[r2SCAN+rVV10] Cd2GeSe4 [I-4]: calculated band gap = 1.42 eV
[DFT-HSE06] Cs2KInCl6 [Fm-3m]: calculated band gap = 5.05 eV
[DFT-HSE06] LiInHPO3 [C2, no. 5]: calculated band gap = 3.26 eV
[DFT-HSE06] CsLi2Sb [Fm-3m]: calculated band gap = 1.22 eV
[DFT-HSE06] LaAgSiS4 [I-4, no. 82]: calculated band gap = 1.54 eV; vs experimental value: LaAgSiS4 (P21/c): band gap 3.33 eV
[DFT-r2SCAN] Th4Ge3 [R-3m]: calculated band gap = 0.00 eV
[DFT-HSE06] PbZrF6 [P2/c]: calculated band gap = 6.61 eV
[DFT-HSE06] SnGe2Te3 [P3m1, no. 156]: calculated band gap = 0.63 eV